Simulation summary

PBEsol predicts that orthorhombic perovskite barium titanate (+2.25% [001]/[010] shear strain) has a minimum optical phonon frequency ω_min at the Γ point (imaginary modes negative) of -73.18 1/cm, a one-third of the trace of the high-frequency dielectric tensor of 6.068 and a direction-averaged n(0) of 2.463. As measured, unstrained BaTiO3 (orthorhombic, Amm2) has a refractive index of 2.395 (at 589 nm, least principal value). As measured, unstrained BaTiO3 (tetragonal perovskite, P4mm) has an electronic permittivity of 5.3 (single crystal, ellipsometry). PBEsol predicts that GaSiCN in P3m1 (cell parameters taken from AlSiCN) has a computed direct band gap of 3.122 eV. LDA predicts that TiPtTe4 in P-3m1 has a density of states N(E) averaged over approximately EF ± 0.2 eV of 0.440 states/eV per atom. r2SCAN gives Sc₄PAs₃ in Cmmm (+3% uniaxial deformation along [010], cell otherwise fixed) a density of states N(E) averaged over approximately EF ± 0.2 eV of 0.103 states/eV per atom, an energy relative to the unstrained structure of 10.40 meV/atom and a σ_uniaxial (tensile > 0) of 5.235 GPa. MACE-MPA-0 (machine-learned potential) gives CoCuGa2 in I-4m2 an incompressibility of 133 GPa. HSE06 gives KLi₂P in R3m a cell volume per atom of 24 Å^3/atom. HSE06 predicts that Mg₂Zn₂S₃Te in Amm2 (P = 1 GPa) has a cell volume per atom of 23 Å^3/atom. optB88-vdW gives Mo₃Ag in Immm a cell volume per atom of 16 Å^3/atom. r2SCAN+SOC gives TaNbMo₂C₃ in R3m a density of states N(E) averaged over approximately EF ± 0.2 eV of 0.453 states/eV per atom. WC predicts that PdIr7Si4 in I-42m has an E_f of -0.5 eV per atom. HISS gives Li₂AgZn in P4/mmm (P = 6 GPa) a density of states N(E) averaged over approximately EF ± 0.2 eV of 0.261 states/eV per atom. HSE06 predicts that CaMgZnAl in F4̄3m (P = 6 GPa) has a computed band-gap energy of 0.0 eV. r2SCAN predicts that RbMgBi in P4/nmm (-0.75% biaxial strain in the (110) plane) has a minimum optical phonon frequency ω_min at the Γ point (imaginary modes negative) of 53.31 1/cm. PBEsol predicts that Zn₅SeS₃Te in Cm has a vL (polycrystal) of 4.730 km/s, a transverse elastic wave velocity in the polycrystal of 2.510 km/s and a θD from the mean sound velocity of 300.9 K. r2SCAN predicts that BaLiSn in P6₃/mmc (remark: doubtful: it relaxed to a cell whose proportions differ from the given one's by over 8%; without LO-TO splitting) has a highest Γ-point phonon frequency of 274 1/cm. HSE06+D3(BJ) predicts that carbon disulfide in R3̄c (P = 4 GPa) (remark: without LO-TO splitting) has a highest Γ-point phonon frequency of 1614 1/cm. As measured, CS2 (Cmce) at ambient pressure has a highest zone-centre phonon of 1530 cm⁻¹ (ATR infrared).